We ran TASK on TiGeO4 (Pnc2) (on the lattice of SnGeO4) and found that its theoretical energy gap is 2.87 eV.

Experiment gives AgGaTe2 (I-42d) a band gap of 1.32 eV. When chalcopyrite silver gallium telluride is calculated with PBE0, the theoretical energy gap is 1.53 eV.

When In2O (Pn-3m) is calculated with HSE03, the theoretical energy gap is 0.00 eV.

When P2FeGaO6 (No. 160) is calculated with revPBE, the theoretical energy gap is 0.51 eV.

We ran HSE06@PBE on BaSrZr2O6 (P4/mmm) (+5.4% shear strain between [100] and [001]) and found that its theoretical energy gap is 4.82 eV.

We ran HSE06 hybrid DFT on alpha-lithium aluminate ((0001) biaxial strain, ε = -2.4%) and found that its theoretical energy gap is 8.91 eV.

When HfSnO4 (I41/amd) is calculated with DFT (PBEsol), the theoretical energy gap is 2.43 eV.

We ran LAK on Ni5Te8 (No. 164) ((11-20) biaxial strain, ε = +1.6%) and found that its theoretical energy gap is 0.00 eV.

When BaTiO3 (perovskite) is measured, the band gap is 3.2 eV (approximate, undoped). When rhombohedral barium titanate (No. 160) is calculated with GW (G0W0@LDA), the theoretical energy gap is 3.98 eV.

When AlGa3Sb4 (No. 156) (2 GPa) is calculated with r2SCAN0, the theoretical energy gap is 1.70 eV.

Experiment gives MgTe (F-43m) a band gap of 3.5 eV (quoted in the Experimental column of Table 1). We ran GLLB-SC on B1 magnesium telluride and found that its theoretical energy gap is 1.81 eV.

We ran PBE0@PBE on GeSi3 (No. 115) and found that its theoretical energy gap is 1.47 eV.

We ran HSE06 hybrid DFT on InBPBi (No. 25) and found that its theoretical energy gap is 0.00 eV.

We ran DFT (PBEsol) on CsGeIBr2 (P4/mmm) and found that its theoretical energy gap is 0.42 eV.

Experimentally, TiO2 (Pbcn) has an optical gap of 3.18 eV (nanostructure, roughly, taken as an indirect gap, at an unstated temperature, by EELS and diffuse reflectance, on a nanocrystalline powder). When titanium dioxide-II (No. 60) (uniaxially strained by +1.6% along [001]) is calculated with DFT (PBEsol), the theoretical energy gap is 2.53 eV.

We ran PBE0 on TiGe2O6 (No. 21) and found that its theoretical energy gap is 6.67 eV.